Calculated properties

## FeRu in P4/mmm, No. 123
MACE-MPA-0 (machine-learned potential) results
lowest optical phonon at the zone centre (negative if imaginary): 148.1 cm⁻¹

## BN in P-6m2, No. 187
LDA (VWN) results
calculated band gap: 4.16 eV
observed: optical gap 6.04 eV (deep-UV cryogenic micro-photoluminescence of the exciton)

## KI in Fm-3m, (001) surface, 7.2 Å film
PBE results
ionization energy: 5.79 eV
observed: KI (Fm-3m): ionisation energy 7 eV (approximate intrinsic photoelectric threshold, photoemission threshold)

## Sc2In3AlN6 in C2/m, No. 12
PET-OMAD-S (machine-learned potential) results
shear modulus (Hill average): 106.0 GPa
Young's modulus (Hill average): 268.1 GPa
Poisson's ratio (Hill average): 0.265
longitudinal speed of sound in a polycrystal: 7.077 km/s
transverse speed of sound in a polycrystal: 4.004 km/s
elastic Debye temperature: 588.8 K

## Bi4AsTe4Cl in C2/m, sheet, 1 layer
PBE+D3(BJ) results
calculated smallest direct gap: 0.518 eV

## (0001)-oriented alpha-Ti surface in P6_3/mmc, No. 194, 11.5 Å slab
WC results
remark: doubtful: it includes the strain energy of another functional's geometry
surface energy: 2.13 J/m²
observed: Ti (P63/mmc): mean surface energy 1.7 J/m²

## GeSb2Se4 in R3m, No. 160, freestanding sheet, 1-layer-thick film
optB88-vdW results
remark: doubtful
electron affinity: 4.99 eV

## C in Fd-3m
PET-OMat-S (machine-learned potential) results
volume: 5.7 Å³ per atom
observed: volume 5.67 Å³/atom (293 K, diffraction)

## ordered Cd0.2Zn0.8S0.6Te0.4 in R3m, No. 160
HSE06 results
calculated smallest direct gap: 1.252 eV

## Ga6P3SbAs2 in Pm, No. 6
HSE06@PBE results
calculated band gap: 1.08 eV

## ordered Sn0.2Si0.8C in R3m, No. 160, phosphorus incorporated on the silicon sublattice (site 3 of 4), 1/16 substitution
PBEsol results
remark: doubtful
net spin moment of the cell: 0.091 μB
largest spin moment on one atom: 0.001 μB

## NbMo in Cmmm, No. 65, neutral molybdenum vacancy, in-plane strain: -1.5% biaxial, plane: (100), cell size: 32 atoms, μ_Nb at the Nb-rich limit
MACE-MPA-0 (machine-learned potential) results
formation energy: 2.85 eV